First-principles data

[HSE06] triclinic C4H3Cl4O4Rb [P-1]: ε_inf = 2.50, refractive index (RI) = 1.58, double refraction = 0.113, optical reflectivity at photon energies below E_g = 0.051, electronic contribution to the polarizability = 19.3 Å³ per formula unit
[r2SCAN] orthorhombic CaReO4Cl·2H2O [Cmcm] (remark: has imaginary modes): ε_inf = 2.71, phonon contribution to the static permittivity = 3.50, refractive index (RI) = 1.65, double refraction = 0.042, optical reflectivity at photon energies below E_g = 0.060, electronic contribution to the polarizability = 14.4 Å³ per formula unit
[HSE06] monoclinic NH4Co(HCO2)Cl2 [C2/c]: ε_inf = 2.72, refractive index (RI) = 1.65, double refraction = 0.160, optical reflectivity at photon energies below E_g = 0.060, electronic contribution to the polarizability = 12.1 Å³ per formula unit
[r2SCAN] trigonal MgZn4S5 [P3m1]: ε_inf = 5.03, phonon contribution to the static permittivity = 3.03, refractive index (RI) = 2.24, double refraction = 0.003, optical reflectivity at photon energies below E_g = 0.147, electronic contribution to the polarizability = 27.6 Å³ per formula unit
[r2SCAN] tetragonal GeSi3 [P-4m2]: ε_inf = 12.3, phonon contribution to the static permittivity = 0.00, refractive index (RI) = 3.51, double refraction = 0.001, optical reflectivity at photon energies below E_g = 0.310, electronic contribution to the polarizability = 15.6 Å³ per formula unit
[HSE06] jimboite (manganese orthoborate): ε_inf = 3.29, refractive index (RI) = 1.81, double refraction = 0.030, optical reflectivity at photon energies below E_g = 0.084, electronic contribution to the polarizability = 12.0 Å³ per formula unit [observed: refractive index = 1.821 (at 589 nm, greatest principal value)]
[HSE06] Sm3AgSiS7 [P63]: ε_inf = 6.50, refractive index (RI) = 2.55, double refraction = 0.024, optical reflectivity at photon energies below E_g = 0.191, electronic contribution to the polarizability = 39.8 Å³ per formula unit
[r2SCAN and HSE06] trigonal SrGeRuO6 [P-31c]: ε_inf = 4.84, phonon contribution to the static permittivity = 10.5, refractive index (RI) = 2.20, double refraction = 0.505, optical reflectivity at photon energies below E_g = 0.141, electronic contribution to the polarizability = 16.0 Å³ per formula unit